ordered PtTe₀.₅S₀.₅Se (C2/m) by r²SCAN+D3(BJ) (remark: doubtful: the cell and its end members may not have kept one structure) => energy of mixing from PtSSe and PtTeSe in the P2/m structure 24.87 meV/atom
HfPtAgCu (I-4m2) by r2SCAN meta-GGA => resistivity from phonons at 300 K (in the basal plane) 24.82 μΩ cm, resistivity from phonons at 300 K (along c) 65.68 μΩ cm, electron-phonon coupling constant λ 0.288, electrons' mean free path at 300 K 8.360 nm
LiHTe (Ama2) by r2SCAN meta-GGA => hole mass (harmonic mean over directions) 0.643 m_e
ordered Zr₀.₂₅Ti₀.₇₅Si (Cm), uniaxially strained by +1% along [100] by r²SCAN+D3(BJ) => calculated band gap 0.00 eV
MgTiGa₂ (P4/mmm) by PET-OMAD-S (machine-learned potential) => lowest optical phonon at the zone centre (negative if imaginary) 141.9 cm⁻¹
Li₂CaMgBr₅Cl (P1) by HSE06 hybrid DFT (remark: doubtful: it includes the strain energy of another functional's geometry) => energy of mixing from Li2CaMgCl6 and Li2CaMgBr6 in the R3 structure 0.622 meV/atom
RbNaZnO₂ (I4mm) by N12 (remark: without LO-TO splitting) => highest zone-center phonon 752 cm-1
NiPt₃Co₄ (C222) by optPBE-vdW => magnetic moment 1.11 μB/atom
ordered In₀.₄Sc₀.₆N (R3m) by DFT (PBEsol) => static dielectric constant 12.6
fluorite-type LuH₂ by PET-OMat-S (machine-learned potential) => volume 10.5 Å³/atom [experimental value: volume = 10.62 Å³/atom (diffraction)]
ordered InP₀.₅As₀.₂₅Sb₀.₂₅ (P3m1) by DFT-LDA => volume 27.7 Å³/atom
MgZnAl (I4mm) by DFT (PBEsol) => resistivity at 300 K 5.3 μΩ cm
Ca₃ZnAg₂ (P4/mmm) by DFT (PBEsol) => formation energy -0.26 eV/atom
ScZr₂MgN (P4/mmm) by rev-vdW-DF2 => formation energy -0.84 eV/atom
Sr₄PbTe₃Se₂ (Cm) by optB88-vdW (remark: doubtful: it includes the strain energy of another functional's geometry) => energy of mixing from Sr4PbSe5 and Sr4PbTe5 in the I4/m structure 17.74 meV/atom
PbZn₄SSe₄ (R3m) by DFT-LDA => hole mass (harmonic mean over directions) 0.382 m_e